First-principles data

Calculations on rock-salt ZrN (-2.4% uniaxial strain along [110]) with r2SCAN (remark: without LO-TO splitting) yield a top zone-centre optical mode of 508 cm-1.
With rVV10, we obtain for Hf2ZrSSe5 [P3m1, no. 156] (+1% uniaxial strain along [0001]) (remark: without LO-TO splitting) a top zone-centre optical mode of 287 cm-1.
Calculations on ordered W0.25Mo0.75Se2 [P-6m2, no. 187] (-1% uniaxial strain along [1-100]) with PBE+D3(BJ) (remark: without LO-TO splitting) yield a top zone-centre optical mode of 351 cm-1.
Experiment gives InN (F-43m) a highest zone-centre phonon of 457 cm⁻¹ (film, Raman scattering). With r2SCAN+D3(BJ), we obtain for wurtzite InN [P63mc] (remark: without LO-TO splitting) a top zone-centre optical mode of 580 cm-1.
Measurements on unstrained C (diamond, Fd-3m) find a highest zone-centre phonon of 1331 cm⁻¹ (Raman). With LDA, we obtain for C [Fd-3m] (-1% biaxial strain in the (001) plane) (remark: without LO-TO splitting) a top zone-centre optical mode of 1361 cm-1.
Calculations on HfZrTi2O8 [Cm] with PBEsol (remark: without LO-TO splitting) yield a top zone-centre optical mode of 849 cm-1.
Calculations on ordered MoSe1.5Te0.5 [P3m1, no. 156] (-1.6% biaxial strain in the (0001) plane) with PBE+D3(BJ) (remark: without LO-TO splitting) yield a top zone-centre optical mode of 347 cm-1.
Calculations on SnTiSi2O8 [P-4m2, no. 115] with rigid-ion Morse (force field) (remark: without LO-TO splitting) yield a top zone-centre optical mode of 1044 cm-1.
Calculations on AlB2-type ScB2 with PBEsol (remark: without LO-TO splitting) yield a top zone-centre optical mode of 779 cm-1.
With PBEsol, we obtain for LiInO [P4/mmm, no. 123] (-2.25% biaxial strain in the (001) plane, other dimensions held) (remark: without LO-TO splitting) a top zone-centre optical mode of 377 cm-1.
When BN (hexagonal, AA' stacking, P63/mmc) is measured, the highest zone-centre phonon is 1366 cm⁻¹ (Raman spectroscopy). With rev-vdW-DF2, we obtain for BN [P-6m2, no. 187] (remark: without LO-TO splitting) a top zone-centre optical mode of 1348 cm-1.
With PBE, we obtain for Pb2Sn2N3F3 [Pmmm] (remark: without LO-TO splitting) a top zone-centre optical mode of 737 cm-1.
With LDA, we obtain for ordered Hg0.5Mg0.5Se0.5Te0.5 [P4/mmm, no. 123] (remark: doubtful; without LO-TO splitting) a top zone-centre optical mode of 226 cm-1.
As measured, InS (Pnnm) has a highest zone-centre phonon of 317.6 cm⁻¹ (single crystal, 300 K, Raman scattering). Calculations on InS [I4/mcm, no. 140] with MACE-MPA-0 (machine-learned potential) (remark: without LO-TO splitting) yield a top zone-centre optical mode of 322 cm-1.
Calculations on PbCaH4 [Pmn21] with PBEsol (remark: without LO-TO splitting) yield a top zone-centre optical mode of 1004 cm-1.
Calculations on In2Ba [P4/nmm, no. 129] (-1.5% uniaxial strain along [110]) with PBEsol (remark: without LO-TO splitting) yield a top zone-centre optical mode of 131 cm-1.
With PBE+D3, we obtain for ordered HgSe0.5Te0.5 [R3m, no. 160] (at 6 GPa) (remark: without LO-TO splitting) a top zone-centre optical mode of 192 cm-1.
With PBEsol, we obtain for GaInScN3 [Imm2, no. 44] (remark: without LO-TO splitting) a top zone-centre optical mode of 633 cm-1.
Calculations on GaIn2As3 [Imm2, no. 44] with SevenNet-l3i5 (machine-learned potential) (remark: without LO-TO splitting) yield a top zone-centre optical mode of 221 cm-1.
With PET-OMat-S+D3(BJ) (machine-learned potential), we obtain for ordered Cd0.5Hg0.5Cl2 [P-4m2, no. 115] (remark: without LO-TO splitting) a top zone-centre optical mode of 260 cm-1.
Calculations on Al2YLaO6 [P-3m1, no. 164] with MACE-MPA-0+D3(BJ) (machine-learned potential) (remark: without LO-TO splitting) yield a top zone-centre optical mode of 851 cm-1.
Calculations on InY2N3 [P-3m1, no. 164] (on the lattice of Sc2InN3) with PBE (remark: without LO-TO splitting) yield a top zone-centre optical mode of 659 cm-1.
With LDA, we obtain for CdI2-type HfSe2 (remark: without LO-TO splitting) a top zone-centre optical mode of 221 cm-1.
With r2SCAN, we obtain for Cu3IBr2 [P-3m1, no. 164] (remark: without LO-TO splitting) a top zone-centre optical mode of 136 cm-1.
With PBE, we obtain for Ca2NH [P-3m1] (+3% shear strain between [11-20] and [1-100]) (remark: without LO-TO splitting) a top zone-centre optical mode of 739 cm-1.
Calculations on HfNbCN [P4/mmm] with PET-OMAD-S (machine-learned potential) (remark: without LO-TO splitting) yield a top zone-centre optical mode of 594 cm-1.
When unstrained Cs2TeCl6 (Fm-3m) is measured, the highest zone-centre phonon is 286 cm⁻¹ (powder, Raman). Calculations on vacancy-ordered double perovskite Cs2TeCl6 (-1.5% uniaxial strain along [110], other dimensions held) with PBEsol (remark: without LO-TO splitting) yield a top zone-centre optical mode of 279 cm-1.
With PBE, we obtain for ordered Mg0.75Zn0.25O [Pmmm, no. 47] (remark: without LO-TO splitting) a top zone-centre optical mode of 554 cm-1.
Calculations on an isolated sheet of PbSe (on the lattice of SnSe) with r2SCAN (remark: doubtful: it relaxed to a cell whose proportions differ from the given one's by over 8%; without LO-TO splitting) yield a top zone-centre optical mode of 178 cm-1.
With PET-MAD-S 1.6 (machine-learned potential), we obtain for Mo2VSc [P2/m, no. 10] (+3% biaxial strain in the (010) plane, other dimensions held) (remark: without LO-TO splitting) a top zone-centre optical mode of 281 cm-1.
With PBEsol, we obtain for Ti2CO2 [I-4m2] (+3% uniaxial strain along [100], other dimensions held) (remark: without LO-TO splitting) a top zone-centre optical mode of 708 cm-1.
With r2SCAN, we obtain for an isolated sheet of CdI2 (remark: without LO-TO splitting) a top zone-centre optical mode of 147 cm-1.